DFT results

crystal & space group & case & theory & remark & result & lab value \\
\hline
Li$_3$As & No. 225 & - & GGA-PBEsol & - & enthalpy of formation -0.70 eV/atom & Li3As (P63/mmc): formation enthalpy = -340 kJ/mol \\
Ag3Zn2Al & Cmmm & - & HSE03 & - & lowest optical-branch frequency at the BZ center (negative for an imaginary mode) 34.94 cm-1 & - \\
Ti$_2$AlAg & No. 123 & - & EAM (force field) & - & second-order elastic constant C$_{44}$ 33.68 GPa; VRH Poisson's ratio 0.372; v$_L$ (polycrystal) 4.633 km/s; shear sound speed (polycrystalline) 2.091 km/s; θ$_D$ from the mean sound velocity 269.3 K & - \\
AlZr$_6$Sn & No. 187 & - & PET-OMAD-S (machine-learned potential) & - & enthalpy of formation -0.36 eV/atom & - \\
KZnP & No. 129 & - & HSE & - & calculated lowest direct band-gap energy E$_{dir}$ 1.038 eV & - \\
Li$_2$MgSiSe$_3$S & No. 1 & - & N12 & - & electron band mass 0.53 m_0 & - \\
PdPt$_5$Ag$_2$ & No. 71 & +0.8% uniaxial deformation along [001] & GGA-PBEsol & without LO-TO splitting & highest optical phonon frequency at Γ 221 cm-1 & - \\
CsHS & No. 11 & -0.5% (010) biaxial strain & PET-OMAD-S (machine-learned potential) & - & volume 29.2 Å3/atom & - \\
MgSc$_2$GeO$_6$ & No. 164 & - & r²SCAN & - & lattice constant a 3.210 angstrom; lattice parameter c 13.34 angstrom; density 3.944 g/cm^3; average nearest-neighbor distance 1.970 angstrom; shortest center-to-vertex distance in the O coordination polyhedron 1.887 angstrom; longest center-to-vertex distance in the O coordination polyhedron 2.031 angstrom & - \\
BaScCuTe$_3$ & No. 63 & - & PET-OMAD-S (machine-learned potential) & - & enthalpy of formation -1.15 eV/atom & - \\
KInS & P21/m & - & r²SCAN & - & static dielectric constant ε$_0$ 13.1 & - \\
zircon-type CaCrO$_4$ & - & - & PET-OMAD-S (machine-learned potential) & - & volume 13.5 Å3/atom & volume = 13.89 Å³/atom (diffraction) \\
KLiZnTe$_2$ & No. 119 & - & TASK & doubtful & harmonic mean of the directional hole effective masses 0.657 m_0 & - \\
KAlO2 & Pna21 & - & GGA-PBEsol & - & calculated bandgap 3.94 eV & - \\
ZrMnCoGe & No. 216 & - & WC & - & lowest optical-branch frequency at the BZ center (negative for an imaginary mode) 196.9 cm-1 & - \\
PtPd$_3$ & No. 65 & - & EAM (force field) & - & volume 14.6 Å3/atom & - \\
CaMgLuWO6 & Cm & on the lattice of CaMgScWO6 & DFT-LDA & - & average DOS within approximately ±0.2 eV of the Fermi level 0.485 states/eV per atom & - \\
Pb$_2$O$_3$ & No. 14 & - & SevenNet-0 (machine-learned potential) & - & volume 16.3 Å3/atom & volume = 15.28 Å³/atom (diffraction) \\
In2BiSbSe4Te2 & Cm & - & DFT-LDA & doubtful: it includes the strain energy of another functional's geometry & enthalpy of formation -0.34 eV/atom & - \\
Y$_3$LuCo$_4$ & No. 8 & - & GGA-PBEsol & - & volume 18.9 Å3/atom & - \\
TiRh2Ga & I4/mmm & - & LAK & - & enthalpy of formation -0.93 eV/atom & - \\
Zn$_5$NiO$_6$ & No. 12 & shear strain of +1.5% between the [100] and [010] directions & WC & - & maximum atom-resolved spin moment 1.536 μ_B & - \\
Mg$_2$GeO$_4$ & No. 74 & +2% uniaxial deformation along [001] & GAM & - & strain energy E$_s$ 1.803 meV/atom; uniaxial stress σ (positive in tension) 3.011 GPa & - \\
PtCo$_3$Al$_4$ & No. 123 & - & PET-OMat-S (machine-learned potential) & - & lowest optical-branch frequency at the BZ center (negative for an imaginary mode) 65.31 cm-1 & - \\